First-principles data

| Compound | Symmetry | Case | Functional | Remark | Result | lab value |
|---|---|---|---|---|---|---|
| SrYAl4 | I-4m2 | - | DFT-PBEsol | without LO-TO splitting | highest Γ-point phonon frequency 400 cm-1 | - |
| Au1 In2 O6 Sc1 | P-1, no. 2 | - | MACE-MPA-0 (machine-learned potential) | - | E_f -1.8 eV/atom | - |
| cubic TiS2 | Fd-3m, no. 227 | - | PET-OMAD-S (machine-learned potential) | - | E_f -1.4 eV/atom | TiS2 (P-3m1): formation enthalpy = -407 kJ/mol (powder, thermochemical tables of Kubaschewski et al.) |
| Mg4SbAs7 | P1 | - | WC | - | electron band mass 0.45 m₀ | - |
| Cs1 K1 Li2 Te4 Zr1 | P2, no. 3 | - | hybrid DFT (HSE06) | without LO-TO splitting | highest Γ-point phonon frequency 349 cm-1 | - |
| O8 Zn2 Zr3 | C2/m, no. 12 | - | DFT (r2SCAN) | - | reciprocal of the direction-averaged inverse hole effective mass 1.504 m₀ | - |
| P2 Zn1 Zr6 | P-62m, no. 189 | - | DFT (r2SCAN) | - | calculated energy band gap 0.0 eV | - |
| Au2 Mg1 Sn1 Sr1 | I-4m2, no. 119 | - | PET-MAD-S 1.6 (machine-learned potential) | without LO-TO splitting | highest Γ-point phonon frequency 222 cm-1 | - |
| Al2 Ga2 S7 Sr2 Te1 | Cm, no. 8 | - | hybrid DFT (HSE06) | - | calculated energy band gap 3.8 eV | - |
| Ge1 O4 Ti1 | Cmmm, no. 65 | - | TASK | - | calculated energy band gap 2.1 eV | - |
| BaAuIn3 | I4mm | +1% biaxial strain in the (110) plane | DFT (r2SCAN) | - | frequency of the lowest Γ-point optical mode (negative values denote imaginary frequencies) 44.62 cm-1 | - |
| D03 Fe3Ge | - | - | BEEF-vdW | - | density of states N(E) averaged over approximately EF ± 0.2 eV 0.856 states/eV per atom; ⟨vF⟩ 3.218 10⁵ m/s; spin polarization near EF -26.44 %; largest local spin magnetic moment μ_spin 2.531 μB | Fe3Ge (Pm-3m): ordered moment = 2.2 μB (for Fe, magnetization and Mossbauer spectroscopy) |
| Ni1 O3 Sn1 | R-3, no. 148 | - | rev-vdW-DF2+U | - | calculated energy band gap 1.9 eV | - |
| Br1 Ca3 Cl2 Sb1 | P4/mmm, no. 123 | - | GAM | - | frequency of the lowest Γ-point optical mode (negative values denote imaginary frequencies) -106.5 cm-1; ⟨ε∞⟩ 4.681; directionally averaged long-wavelength refractive index 2.163 | - |
| Br1 Cl5 In2 Mg2 | I4/mmm, no. 139 | - | DFT-PBEsol | - | V/N 25 Å3/atom | - |
| 2H-WTe2 | - | ε_[0001] = +1%, uniaxial | r2SCAN+rVV10 | - | strain averaged over the two transverse directions -0.062 % | - |